Calculated properties

| Formula | Space group | Theory | Remark | Result | experiment |
|---|---|---|---|---|---|
| ordered Mg0.75Zn0.25O | Pm-3m, cubic | PBEsol | - | theoretical energy gap 2.1 eV | - |
| orthorhombic cesium lead tribromide | Pnma, orthorhombic | r²SCAN | - | hole effective mass (harmonic mean over directions) 1.575 mₑ | hole mass = 0.26 m_e (angle-resolved photoelectron spectroscopy) |
| zinc-blende GaSb | F-43m | PBE | doubtful: so small a gap may close between the k-points | theoretical energy gap 0.1 eV | band gap = 0.7 eV (cubic, 300 K) |
| stannic oxide | P3_221, trigonal | PBE0 | - | theoretical direct band gap 4.077 eV | SnO2 (rutile, P42/mnm): band gap = 3.5 eV |